How well do first-principles methods describe C16H4N4Cl4 (P-1)?

Volume. Calculations give 11.99 Å³/atom with CHGNet 0.3.0+D3(BJ) (machine-learned potential), 12.27 Å³/atom with r²SCAN+rVV10, 13.16 Å³/atom with HSE06+D3, 12.78 Å³/atom with HSE06+D3(BJ), 12.26 Å³/atom with PET-OMAD-S+D3(BJ) (machine-learned potential), 12.4 Å³/atom with rVV10, 12.51 Å³/atom with r²SCAN+D3(BJ) and 12.68 Å³/atom with r²SCAN+D3(BJ)-ATM. Experiment gives 12.89 Å³/atom (296 K, diffraction).